Al2As2InSb (space group Cm) | r2SCAN meta-GGA | heat of formation -0.4 eV/atom
In2N4SnZn (space group I-42m) | r2SCAN meta-GGA | heat of formation -0.1 eV/atom
Sc2N (space group P-3m1) | SevenNet-l3i5 (machine-learned potential) | heat of formation -1.3 eV/atom
Au2CuIn2Pd (space group C2) | AM05 (remark: doubtful: it includes the strain energy of another functional's geometry) | heat of formation -0.2 eV/atom
Cu2InTa (space group Fm-3m) | MACE-MPA-0 (machine-learned potential) | heat of formation 0.2 eV/atom
NiRu2 (space group P-3m1) | DFT (PBEsol) | heat of formation 0.2 eV/atom
AuRbSeTe2 (space group C2/c) | r2SCAN meta-GGA | heat of formation -0.5 eV/atom
Cu2Sn2Sr (space group C2/m) | HSE06 hybrid DFT | heat of formation -0.4 eV/atom
AgO8Se2Tl (space group C2/m) | DFT (PBEsol) | heat of formation -0.6 eV/atom
AgSn (space group P2/m) | HSE06 hybrid DFT (remark: doubtful: it includes the strain energy of another functional's geometry) | heat of formation 0.1 eV/atom
CoZr2 (space group I4/mmm) | HSE06 hybrid DFT | heat of formation -0.3 eV/atom; vs experiment: CoZr2 (I4/mcm): formation enthalpy = -79.19 kJ/mol (298 K, direct synthesis calorimetry)
PtRuScSn (space group I-4m2) | HSE06 hybrid DFT | heat of formation -0.9 eV/atom
AuPdPtTa (space group I-4m2) | HSE06 hybrid DFT | heat of formation -0.5 eV/atom
Br3I3K2LiSc (space group Cm) | DFT-LDA (remark: doubtful: it includes the strain energy of another functional's geometry) | heat of formation -1.8 eV/atom
Cu2HgBr2I2 (space group P1) | HSE06 hybrid DFT | heat of formation -0.5 eV/atom
CCdZr2 (space group P6_3/mmc) | AM05 (remark: doubtful: it includes the strain energy of another functional's geometry) | heat of formation -0.6 eV/atom